We ran HSE06 on Sc2O3 [P-3m1] and found that its volume per atom is 10.9 Å³/atom. As measured, Sc2O3 (Ia-3) has a volume of 11.96 Å³/atom (diffraction).

We ran HSE06 on monoclinic TlAsTe2 [P21, No. 4] and found that its calculated bandgap energy is 0.47 eV. In experiments on TlAsTe2 (amorphous), the optical gap is 0.62 eV (300 K).

When rhombohedral TcCdBi2O6 [R3, No. 146] is calculated with vdW-DF3-opt2, the largest atomic magnetic moment is 1.55 Bohr magnetons, the magnetic polarization J is 0.00 T and the E(lowest non-FM order) − E(FM) is -35 meV per magnetic atom.

When triclinic HgSeO2F [P-1, No. 2] is calculated with r2SCAN+rVV10, the volume per atom is 18.9 Å³/atom.